DFT results

Crystal & Space group & System & Theory & Remark & Result & experiment \\
\hline
NbS$_{2}$ (niobium(IV) sulfide) & P$\bar{3}$m1, trigonal & P = 8 GPa & GFN1-xTB (tight binding) & - & density of states within about 0.2 eV of the Fermi level 0.992 states/eV per atom; mean Fermi velocity 2.502 10⁵ m/s; enthalpy relative to the trigonal prismatic (2H) structure -28.69 meV/atom & - \\
WMoSe$_{4}$ & P$\bar{6}$m2, hexagonal & shear strain of +1.2% between the [1$\bar{1}$00] and [11$\bar{2}$0] directions & GFN1-xTB (tight binding) & - & energy relative to the unstrained cell 0.555 meV/atom; shear stress 0.759 GPa & - \\
ScZn$_{2}$Ge$_{2}$ & I4/mmm, tetragonal & - & WC & - & density of states within about 0.2 eV of the Fermi level 0.328 states/eV per atom & - \\
4H-Ag & P63/mmc & started as P63/mmc & PBE+D3(BJ) & doubtful: it includes the strain energy of another functional's geometry & energy relative to the hcp structure -3.57 meV/atom & - \\
Hg$_{2}$SSe & R$\bar{3}$m, rhombohedral & constrained to the Pb$_{2}$SSe lattice & GGA-PBE & - & density of states within about 0.2 eV of the Fermi level 0.634 states/eV per atom; mean Fermi velocity 3.786 10⁵ m/s & - \\
HfZrO$_{4}$ (hafnium zirconate) & R$\bar{3}$m, rhombohedral & - & GGA-PBEsol & - & electron effective mass 0.84 electron masses & - \\
HfWO$_{5}$ & Pmn2$_{1}$, orthorhombic & - & PET-MAD-S 1.6 (machine-learned potential) & - & volume 14.2 Å³ per atom & - \\
CoNiCu & C2, monoclinic & (010) in-plane biaxial strain of -3% & EAM (force field) & - & energy relative to the unstrained cell 20.83 meV/atom; mean in-plane stress, positive in tension -10.09 GPa & - \\
VRuNb$_{2}$O$_{8}$ & Immm, orthorhombic & (001) in-plane biaxial strain of +1% & GGA-PBEsol & doubtful & volume 11.1 Å³ per atom & - \\
rock-salt stannous telluride & - & - & r2SCAN+SOC & - & shear modulus (Hill average) 29.92 GPa; Young's modulus (Hill average) 73.13 GPa; elastic constant C11 124.3 GPa; elastic constant C12 3.68 GPa; elastic constant C44 17.93 GPa; Poisson's ratio (Hill average) 0.222 & shear modulus 20.8 GPa (isotropic average of measured elastic constants), Young's modulus 51.2 GPa (ultrasonic pulse echo), C11 112.5 GPa (298 K), C12 2.1 GPa (cubic, 293 K), C44 11.72 GPa (298 K), Poisson's ratio 0.267 (isotropic average of measured elastic constants) \\
K$_{2}$PdC$_{2}$ & P$\bar{3}$m1, trigonal & under uniaxial strain of +1.2% in the [0001] direction & vdW-DF-cx & - & volume 24.1 Å³ per atom & - \\
InGa$_{2}$As$_{3}$ & I$\bar{4}$m2, tetragonal & (001) in-plane biaxial strain of +1.2% & PBE+D3(BJ) & - & computed band gap 0.00 eV & - \\
t-hafnium(IV) oxide & - & under uniaxial strain of +1% in the [001] direction & TASK & - & computed band gap 5.97 eV & unstrained HfO2 (phase not stated): band gap 5.6 eV \\
Pb$_{3}$MgSe$_{4}$ & R$\bar{3}$m, rhombohedral & - & LAK & - & electron effective mass 0.28 electron masses & - \\
TaW & P2/m, monoclinic & - & PET-MAD-S 1.6 (machine-learned potential) & - & volume 16.9 Å³ per atom & - \\
WZrSi$_{2}$O$_{8}$ & Pm, monoclinic & - & CHGNet 0.3.0 (machine-learned potential) & - & lowest optical phonon at the zone centre (negative if imaginary) 88.71 cm⁻¹ & - \\